Formula	Symmetry	System	experiment	Theory	Result
rhombohedral Ca$_{4}$Mn$_{2}$RuO$_{9}$	R3, rhombohedral	-	-	r²SCAN+U	calculated bandgap 0.6 eV
orthorhombic BaNiS$_{2}$	Cmcm, orthorhombic	-	-	r²SCAN+rVV10	magnetic moment per atom 0.0 μB/atom
rhombohedral LaYO$_{3}$	R-3, rhombohedral	-	-	DFT (r2SCAN)	E$_{f}$ -3.7 eV atom⁻¹
orthorhombic RbAlTi$_{2}$O$_{6}$	Immm, orthorhombic	-	-	r²SCAN+rVV10	volume per atom 13 Å3/atom
hexagonal Rb$_{2}$Mg$_{2}$AsP	P-6m2, hexagonal	-	-	r²SCAN+rVV10	calculated bandgap 1.2 eV
α-NaSbS$_{2}$	-	-	optical gap = 1.73 eV (at room temperature, by diffuse reflectance, on a powder)	r²SCAN+rVV10	calculated bandgap 1.0 eV
Ba2CrRuO6	P63mc	transition: Curie	-	r²SCAN linear response, mean field	linear-response mean-field estimate of the Curie point 995 K
cubic Sc$_{3}$SiN	Pm-3m, cubic	-	-	DFT (r2SCAN)	magnetic moment per atom 0.0 μB/atom
orthorhombic NaF	Cmcm, orthorhombic	-	NaF (Fm-3m): optical gap = 10.71 eV	hybrid DFT (HSE06)	calculated bandgap 8.2 eV
rhombohedral SiB$_{4}$CP$_{4}$	R3m, rhombohedral	-	-	DFT (PBE)	modulus of rigidity 160 GPa; Young's modulus 365 GPa
monoclinic PdSeS	Cc, monoclinic	-	-	r²SCAN+rVV10	E$_{f}$ -0.3 eV atom⁻¹
CeCo2B2N	I4/mmm	-	-	DFT (PBE)	magnetic moment per atom 0.1 μB/atom
tetragonal W$_{3}$Ir$_{7}$Cu$_{10}$	P4/mmm, tetragonal	spin-paired calculation	-	DFT (PBE)	E$_{f}$ -0.1 eV atom⁻¹
orthorhombic HfCoP	Pnma, orthorhombic	-	-	DFT (r2SCAN)	magnetic moment per atom 0.0 μB/atom
Li2TiVO4	I-4m2	-	-	DFT (r2SCAN)	bulk modulus K 161 GPa
tetragonal Pt$_{2}$MnSi	I4/mmm, tetragonal	-	-	DFT (r2SCAN)	magnetic moment per atom 0.0 μB/atom